Calculated properties

With GGA-PBEsol, we obtain for W2NbSi6 [Fmmm, No. 69] (+2% uniaxial strain along [001]) a density of states within about 0.2 eV of the Fermi level of 0.272 states/eV per atom, an energy relative to the unstrained cell of 7.120 meV/atom and a uniaxial stress, positive in tension of 8.413 GPa. Calculations on In2AuSb2 [P-1, No. 2] with WC (remark: doubtful: it includes the strain energy of another functional's geometry) yield an energy of formation of -0.02 eV per atom. With r²SCAN, we obtain for YP [Fm-3m] a volume of 22.9 Å³ per atom. Measurements on it find a volume of 22.57 Å³/atom (diffraction). With MACE-MPA-0+D3(BJ) (machine-learned potential), we obtain for ordered Ga0.5Al0.5N [P3m1, No. 156] a volume of 11.0 Å³ per atom. Calculations on lead metasilicate [Pm-3m, No. 221] with GGA-PBE yield a bulk modulus of 199 GPa. In the lab, PbSiO3 (P2/c) shows a bulk modulus of 52 GPa (synchrotron X-ray diffraction in a diamond anvil cell with helium). With PET-OMat-S (machine-learned potential), we obtain for TiTaMoAl [F-43m] a shear modulus (Hill average) of 40.39 GPa, a Young's modulus (Hill average) of 112.0 GPa, an elastic constant C11 of 190.4 GPa, an elastic constant C12 of 152.4 GPa, an elastic constant C44 of 66.50 GPa and a Poisson's ratio (Hill average) of 0.387. With HSE06@PBE, we obtain for lithium formate monohydrate (LiCH3O3) (at 4 GPa) a calculated smallest direct gap of 7.144 eV. Calculations on Al7Ni [I4/mmm, No. 139] (+1.2% biaxial strain in the (001) plane) with GGA-PBEsol (remark: doubtful) yield an energy relative to the unstrained cell of 3.134 meV/atom. Calculations on a sheet of GeBi2STe3 with GGA-PBEsol yield an energy of formation of -0.20 eV per atom. With PET-MAD-S 1.6 (machine-learned potential), we obtain for MgSnN2 [P3m1] a shear modulus (Hill average) of 64.20 GPa, a Young's modulus (Hill average) of 164.6 GPa, an elastic constant C11 of 227.1 GPa, an elastic constant C12 of 91.79 GPa, an elastic constant C13 of 70.77 GPa and an elastic constant C33 of 214.3 GPa. Calculations on ordered SnHf0.5Ti0.5O3 [Pmm2, No. 25] with SevenNet-0 (machine-learned potential) (remark: without LO-TO splitting) yield a top optical phonon of 786 cm⁻¹. Calculations on ErSi2 [P6/mmm] with GGA-PBEsol yield a largest spin moment on one atom of 2.369 μB. With revTPSS, we obtain for La3Y3TaNbS14 [P1] a calculated smallest direct gap of 1.052 eV. Calculations on SnSi6C7 [R3m, No. 160] with GFN1-xTB (tight binding) yield a mean electron mass of 0.74 electron masses. Calculations on Zr4C3N [R-3m] (-0.75% biaxial strain in the (0001) plane) with GGA-PBEsol yield a volume of 12.4 Å³ per atom. Calculations on ordered In0.5Al0.5As0.5Sb0.5 [Pmm2, No. 25] (on the lattice of InGaAsSb) with GGA-PBE yield a bulk modulus of 47 GPa.